Computed values

Sr₂NI (R3̄m); r²SCAN+rVV10; slope of ω(P) for the highest-energy phonon 7.2 cm-1/GPa; Grüneisen constant of the highest-frequency vibration 0.96; γ_min for phonon modes with ω ≥ 50 cm-1 0.9; volumetric elastic modulus 48 GPa
LaTiGe₃ (P6₃/mmc); r2SCAN meta-GGA; slope of ω(P) for the highest-energy phonon 7.2 cm-1/GPa; Grüneisen constant of the highest-frequency vibration 2.39; γ_min for phonon modes with ω ≥ 50 cm-1 0.8; volumetric elastic modulus 96 GPa
ScB₄ (P4/mbm); r2SCAN meta-GGA; slope of ω(P) for the highest-energy phonon 9.5 cm-1/GPa; Grüneisen constant of the highest-frequency vibration 1.25; γ_min for phonon modes with ω ≥ 50 cm-1 -0.11; volumetric elastic modulus 182 GPa
Heusler ScAu₂Al; r2SCAN meta-GGA; slope of ω(P) for the highest-energy phonon 4.1 cm-1/GPa; Grüneisen constant of the highest-frequency vibration 2.22; γ_min for phonon modes with ω ≥ 50 cm-1 2.22; volumetric elastic modulus 129 GPa
theta-AlF₃; r2SCAN meta-GGA; slope of ω(P) for the highest-energy phonon 9.0 cm-1/GPa; Grüneisen constant of the highest-frequency vibration 1.36; γ_min for phonon modes with ω ≥ 50 cm-1 -14.8; volumetric elastic modulus 119 GPa [experiment: AlF3 (R-3c): bulk modulus 53.06 GPa (powder, 295 K, diamond-anvil X-ray diffraction)]
Lu2Ge2O7 (P41212); r2SCAN meta-GGA; slope of ω(P) for the highest-energy phonon 4.0 cm-1/GPa; Grüneisen constant of the highest-frequency vibration 0.71; γ_min for phonon modes with ω ≥ 50 cm-1 -2.0; volumetric elastic modulus 157 GPa
Ti₇O₁₃ (P1̄); r²SCAN+U; slope of ω(P) for the highest-energy phonon 4.3 cm-1/GPa; Grüneisen constant of the highest-frequency vibration 1.04; γ_min for phonon modes with ω ≥ 50 cm-1 -1.1; volumetric elastic modulus 194 GPa
Nb₃Se₄ (P6₃/m); r2SCAN meta-GGA; slope of ω(P) for the highest-energy phonon 1.8 cm-1/GPa; Grüneisen constant of the highest-frequency vibration 0.44; γ_min for phonon modes with ω ≥ 50 cm-1 0.35; volumetric elastic modulus 74 GPa
MoIr₃ (P6₃/mmc); r2SCAN meta-GGA; slope of ω(P) for the highest-energy phonon 1.8 cm-1/GPa; Grüneisen constant of the highest-frequency vibration 2.94; γ_min for phonon modes with ω ≥ 50 cm-1 1.7; volumetric elastic modulus 364 GPa
Ruddlesden–Popper Sr₃Ti₂O₇; r2SCAN meta-GGA; slope of ω(P) for the highest-energy phonon 6.3 cm-1/GPa; Grüneisen constant of the highest-frequency vibration 1.41; γ_min for phonon modes with ω ≥ 50 cm-1 0.29; volumetric elastic modulus 154 GPa
CuCdVO₄ (Cmcm); r2SCAN meta-GGA; slope of ω(P) for the highest-energy phonon 4.4 cm-1/GPa; Grüneisen constant of the highest-frequency vibration 0.58; volumetric elastic modulus 109 GPa
black ZnP₂; r2SCAN meta-GGA; slope of ω(P) for the highest-energy phonon 5.4 cm-1/GPa; Grüneisen constant of the highest-frequency vibration 0.87; γ_min for phonon modes with ω ≥ 50 cm-1 -0.9; volumetric elastic modulus 76 GPa [experiment: bulk modulus 64.5 GPa (single crystal, ultrasonic velocities)]
Cs₂CrO₄ (Pnma); r2SCAN meta-GGA; slope of ω(P) for the highest-energy phonon 7.5 cm-1/GPa; Grüneisen constant of the highest-frequency vibration 0.20; γ_min for phonon modes with ω ≥ 50 cm-1 0.02; volumetric elastic modulus 25 GPa
ordered Cd₀.₂Zn₀.₈Se (R3m); r2SCAN meta-GGA; slope of ω(P) for the highest-energy phonon 4.7 cm-1/GPa; Grüneisen constant of the highest-frequency vibration 1.20; γ_min for phonon modes with ω ≥ 50 cm-1 -1.1; volumetric elastic modulus 61 GPa
Zr6CuBi2 (P-62m); r2SCAN meta-GGA; slope of ω(P) for the highest-energy phonon 3.2 cm-1/GPa; Grüneisen constant of the highest-frequency vibration 1.61; γ_min for phonon modes with ω ≥ 50 cm-1 1.1; volumetric elastic modulus 109 GPa
AgAsSe3F6 (C2/m); r²SCAN+rVV10; slope of ω(P) for the highest-energy phonon 2.2 cm-1/GPa; Grüneisen constant of the highest-frequency vibration 0.09; γ_min for phonon modes with ω ≥ 50 cm-1 -0.01; volumetric elastic modulus 28 GPa
C15 SrPt₂; r2SCAN meta-GGA; slope of ω(P) for the highest-energy phonon 4.1 cm-1/GPa; Grüneisen constant of the highest-frequency vibration 2.78; γ_min for phonon modes with ω ≥ 50 cm-1 1.1; volumetric elastic modulus 130 GPa
EuNi₂As₂ (I4/mmm); r2SCAN meta-GGA; slope of ω(P) for the highest-energy phonon 4.3 cm-1/GPa; Grüneisen constant of the highest-frequency vibration 1.54; γ_min for phonon modes with ω ≥ 50 cm-1 1.22; volumetric elastic modulus 86 GPa
TaW₇ (P4/mmm); r2SCAN meta-GGA; slope of ω(P) for the highest-energy phonon 1.5 cm-1/GPa; Grüneisen constant of the highest-frequency vibration 2.10; γ_min for phonon modes with ω ≥ 50 cm-1 0.9; volumetric elastic modulus 307 GPa
BiSeBr (Pnma); r²SCAN+rVV10; slope of ω(P) for the highest-energy phonon 0.9 cm-1/GPa; Grüneisen constant of the highest-frequency vibration 0.10; γ_min for phonon modes with ω ≥ 50 cm-1 -0.2; volumetric elastic modulus 21 GPa
ilmenite-type MnSnO₃; r²SCAN+U; slope of ω(P) for the highest-energy phonon 4.7 cm-1/GPa; Grüneisen constant of the highest-frequency vibration 1.18; γ_min for phonon modes with ω ≥ 50 cm-1 0.54; volumetric elastic modulus 155 GPa [experiment: MnSnO3 (perovskite, Pnma): bulk modulus 196 GPa (high-pressure phase, extrapolated to zero pressure, diamond-anvil powder XRD)]
hexagonal WC (P6̄m2); r2SCAN meta-GGA; slope of ω(P) for the highest-energy phonon 2.5 cm-1/GPa; Grüneisen constant of the highest-frequency vibration 1.61; γ_min for phonon modes with ω ≥ 50 cm-1 1.61; volumetric elastic modulus 401 GPa [experiment: bulk modulus 411.8 GPa (powder, synchrotron XRD in a diamond anvil cell to 50 GPa)]
W2CoB2 (Immm); r2SCAN meta-GGA; slope of ω(P) for the highest-energy phonon 2.9 cm-1/GPa; Grüneisen constant of the highest-frequency vibration 1.58; γ_min for phonon modes with ω ≥ 50 cm-1 1.54; volumetric elastic modulus 358 GPa
Cu₃MoS₄ (P4̄3m); r2SCAN meta-GGA; slope of ω(P) for the highest-energy phonon -1.2 cm-1/GPa; Grüneisen constant of the highest-frequency vibration -0.12; γ_min for phonon modes with ω ≥ 50 cm-1 -0.3; volumetric elastic modulus 41 GPa